Calculated properties

A two-dimensional crystal of ZrPt₄S₅Se₅ (Cm) (2-layer) was studied in HSE06+D3(BJ), where its theoretical VBM–CBM gap equals 1.24 eV.

Within DFT (r2SCAN), ordered Mg₀.₅Cd₁.₅Cu₃Si (P3m1) is found to have a density ρ of 7.668 g/cm³, a mean distance to the closest neighbouring atom of 2.576 Å, an a-axis lattice constant of 5.051 Å, a unit cell dimension c of 7.832 Å, an average nearest-neighbor distance around Mg (CN = 16) of 2.938 Å and an average nearest-neighbor distance around Cd (CN = 16) of 2.946 Å.

Substitutional Ag on the Bi site (AgBi) in Ga₂SnBi₂ (I4/mmm) (on 1 of 10 sublattice sites) was studied in MS-PBEl, where its near-Fermi-level density of states (DOS, window half-width ≈ 0.4 eV) equals 0.486 states/eV per atom.

Within DFT (r2SCAN), GdTi₂Ir₂ (Fmmm) is found to have a theoretical VBM–CBM gap of 0.00 eV.

A two-dimensional crystal of Pt₃Se₄Te₂ (Cm) (1 layer thick) was studied in r²SCAN+D3(BJ)-ATM, where its ΔH_f equals -0.34 eV per atom.

Within DFT (LDA), Cu substituting for Ni in MnNiN2 (I-42d) (1 in 8) (remark: doubtful: it includes the strain energy of another functional's geometry) is found to have a substitution energy E_sub of 0.72 eV.

AgPd₇Al (Imm2) was studied in DFT (PBEsol), where its near-Fermi-level density of states (DOS, window half-width ≈ 0.4 eV) equals 0.892 states/eV per atom and its ΔH_mix relative to Pd₈Al (I4/mmm) and Ag₈Al (I4/mmm) equals -16.02 meV per atom.

Within vdW-DF-cx, substitutional Au on the Pt site (AuPt) in RuPtNi₂ (P4/mmm) (on 1 of 8 sublattice sites) is found to have a near-Fermi-level density of states (DOS, window half-width ≈ 0.4 eV) of 1.287 states/eV per atom.

A neutral Li interstitial in CaB2NbO6 (R-3) (40-atom cell, from the pure elements) was studied in OFR2 (remark: doubtful: it includes the strain energy of another functional's geometry), where its defect formation enthalpy ΔH_f equals 0.74 eV.

When Ta (P-421m) is measured, the volume is 18.41 Å³/atom (diffraction). Within PET-MAD-S 1.6 (machine-learned potential), Ta (Pm3̄n) is found to have an average volume per atom of 18.4 Å^3/atom.

Si substituting for Ge (site 2 of 2) in HfGe3O8 (C2/m) (1 in 9) was studied in r²SCAN+D3(BJ), where its substitution energy E_sub equals -2.93 eV.

TaPt₄ (I4/m) was studied in PET-MAD-S 1.6 (machine-learned potential), where its Voigt–Reuss–Hill shear modulus equals 89.01 GPa, its Young's modulus E in the Hill approximation equals 234.1 GPa, its second-order elastic constant C11 equals 311.0 GPa, its second-order elastic constant C12 equals 143.8 GPa, its second-order elastic constant C13 equals 173.1 GPa and its second-order elastic constant C33 equals 295.3 GPa.

Within hybrid DFT (HSE06), substitutional Sc on the Zr site (ScZr) (6-fold site) in Zr₁₀FeSb₅ (C2) (on 1 of 20 sublattice sites) is found to have a near-Fermi-level density of states (DOS, window half-width ≈ 0.4 eV) of 0.499 states/eV per atom and a maximum atom-resolved spin moment of 3.195 μB.

A neutral Si-site vacancy (VSi) (next to 4 Si) in a sheet of Si₂Se (Se-rich case, periodic cell with 24 atoms) was studied in hybrid DFT (HSE06), where its defect formation enthalpy ΔH_f equals 2.30 eV.

the W₃CrB₄ (100) surface (Imm2) (6.1 Å thick) was studied in hybrid DFT (HSE06) (remark: doubtful: it includes the strain energy of another functional's geometry), where its E_surf equals 3.98 J/m².

Within hybrid DFT (HSE06), a neutral Zr-on-Mg antisite in Li2MgZrSe4 (P2/m) (32-atom cell) is found to have a theoretical maximum bandgap in the neighbourhood of the Fermi energy of 1.267 eV and a theoretical energy gap between occupied and unoccupied states of 0.000 eV.

Within DFT (r2SCAN), substitutional C on the N site (CN) (next to 4 Sc and 2 Y) in YSc₆InN₈ (C2/m) (on 1 of 16 sublattice sites) is found to have an a-axis lattice constant of 10.29 Å, a b-axis lattice constant of 4.568 Å, a unit cell dimension c of 9.175 Å, an average bond length at the dopant site (6 nearest neighbors) of 2.340 Å and a relative variation of the volume per atom of 0.671 %.

the Fe₃Pt (100) surface (I4/mmm) (7.3 Å thick) was studied in hybrid DFT (HSE06) (remark: doubtful: the run may have ended in a false, metastable or unconverged electronic or spin state), where its near-Fermi-level density of states (DOS, window half-width ≈ 0.2 eV) equals 0.246 states/eV per atom, its electron spin polarization in an energy window around E_F equals -14.18 % and its maximum atom-resolved spin moment equals 3.415 μB.

Within SevenNet-0 (machine-learned potential), Mg3ZnSi4N8 (P1) is found to have an incompressibility of 179 GPa.

the Ba₂SrPd (010) surface (Immm) (12.1 Å thick) was studied in hybrid DFT (HSE06), where its near-Fermi-level density of states (DOS, window half-width ≈ 0.2 eV) equals 0.773 states/eV per atom.

Within DFT (r2SCAN), the Pd₆AuZn₂ (010) surface (Fmmm) (10.9 Å thick) is found to have a near-Fermi-level density of states (DOS, window half-width ≈ 0.2 eV) of 0.543 states/eV per atom.

Within PET-OMat-S (machine-learned potential), NiCu2Sn4 (R-3m) (remark: without LO-TO splitting) is found to have an ω_max(Γ) of 227 1/cm.

Al substituting for Zn in K2NaZnF6 (I4/m) (1 in 4) was studied in DFT (r2SCAN), where its near-Fermi-level density of states (DOS, window half-width ≈ 0.4 eV) equals 0.456 states/eV per atom.

The (11-20) surface of CsFeGaF6 (P312) (5.4 Å film) was studied in HISS, where its E_vac − E_CBM equals 1.43 eV.